Simulation summary

orthorhombic Cs2MnTe2 (space group #72), -4.5% uniaxial strain along [010], other dimensions held / r²SCAN / largest on-site spin moment: 4.381 μ_B / strain energy: 9.902 meV/atom / σ_uniaxial (tensile > 0): -1.666 GPa
ZrCrN2 (space group P4/mmm) / HSE / largest on-site spin moment: 2.745 μ_B
MnSnO3 (space group R3c) / GGA-PBEsol / largest on-site spin moment: 4.321 μ_B
monoclinic KCoVF6 (space group #15) / r²SCAN / largest on-site spin moment: 2.760 μ_B
CoBr2, freestanding sheet, +2.4% uniaxial strain along a shortest lattice vector, other dimensions held / revPBE / largest on-site spin moment: 2.491 μ_B / strain energy: -0.648 meV/atom / uniaxial stress (tension positive): 0.675 N/m
monoclinic CoZn2V2O8 (space group #15) / PBE+U / largest on-site spin moment: 2.700 μ_B
tetragonal La2FeAlO6 (space group #123), at 10 GPa / r²SCAN (remark: doubtful) / largest on-site spin moment: 2.190 μ_B
rhombohedral MgSb2VO6 (space group #146) / PBE+U / largest on-site spin moment: 1.020 μ_B
tetragonal CuGe2Pb3O6 (space group #99) / HSE (remark: doubtful: a missing or small moment may come from starting with too little spin, or none) / largest on-site spin moment: 0.000 μ_B
rhombohedral NaFe5O8 (space group #166) / PBE+U / largest on-site spin moment: 4.240 μ_B
tetragonal MnZnTe2 (space group #115) / GGA-PBE (remark: not the ground state) / largest on-site spin moment: 4.200 μ_B
orthorhombic Ba2CuCrF8 (space group #69), +1.5% biaxial strain in the (100) plane / GGA-PBE / largest on-site spin moment: 3.445 μ_B / strain energy: 1.765 meV/atom / direction-averaged in-plane stress σip (positive for tension): 1.334 GPa
cubic Mo4AlS8 (space group #216), +1.5% biaxial strain in the (001) plane / DFT-LDA / largest on-site spin moment: 0.000 μ_B
cubic Sr2NiMoO6 (space group #225), -2% biaxial strain in the (001) plane / GGA-PBEsol / largest on-site spin moment: 1.545 μ_B / strain energy: 9.371 meV/atom / direction-averaged in-plane stress σip (positive for tension): -6.348 GPa; vs experiment: Sr2NiMoO6 (I4/m): ordered moment = 1.88 μB (for Ni, at 20 K, by neutron diffraction, on a powder)
HfTiV2O8 (space group Imm2), +1.6% biaxial strain in the (001) plane / HSE / largest on-site spin moment: 0.789 μ_B
orthorhombic PdNiAg2 (space group #47), -0.8% biaxial strain in the (010) plane / r²SCAN / largest on-site spin moment: 0.810 μ_B
orthorhombic V2Ga4O9 (space group #55) / r²SCAN / largest on-site spin moment: 1.860 μ_B
orthorhombic VO2 (space group #62) / HSE / largest on-site spin moment: 1.065 μ_B
YCoGa4 (space group Cmcm) / GGA-PBE / largest on-site spin moment: 0.000 μ_B
Li6TiMn2F18 (space group P-3m1) / r²SCAN / largest on-site spin moment: 2.820 μ_B
VCl3 (space group R-3) / rev-vdW-DF2 / largest on-site spin moment: 1.846 μ_B
trigonal CsNb2VO8 (space group #147) / PBE+U / largest on-site spin moment: 0.000 μ_B
Rb4CdMn3F12 (space group Cmmm) / r²SCAN / largest on-site spin moment: 4.620 μ_B
monoclinic AgCuCr2O4 (space group #12), +6.75% shear strain between [100] and [010] / DFT-LDA / largest on-site spin moment: 2.716 μ_B / strain energy: 3.787 meV/atom / τ: 1.660 GPa
tetragonal Zn2Cr2SiO7 (space group #113) / PBE+U / largest on-site spin moment: 2.950 μ_B
LiCrS2 (space group P-3m1) / GGA-PBE (remark: not the ground state) / largest on-site spin moment: 2.889 μ_B; vs experiment: ordered moment = 2.26 μB (powder, for Cr, neutron diffraction)
Sb2Sr2MgFe2O8 (space group I4/mmm) / r²SCAN+rVV10 / largest on-site spin moment: 2.800 μ_B
rhombohedral MgNiTi2O6 (space group #146), +1% biaxial strain in the (0001) plane / PBEsol+U / largest on-site spin moment: 1.745 μ_B
BaSrMn2O6 (space group P-6m2), spins ferromagnetic / r²SCAN / largest on-site spin moment: 2.806 μ_B
orthorhombic NaFe3Ir4O12 (space group #71) / r²SCAN / largest on-site spin moment: 3.940 μ_B
hexagonal FeSi (space group #191) / HSE / largest on-site spin moment: 2.436 μ_B
orthorhombic RbCoF4 (space group #38) / PBE+U / largest on-site spin moment: 3.270 μ_B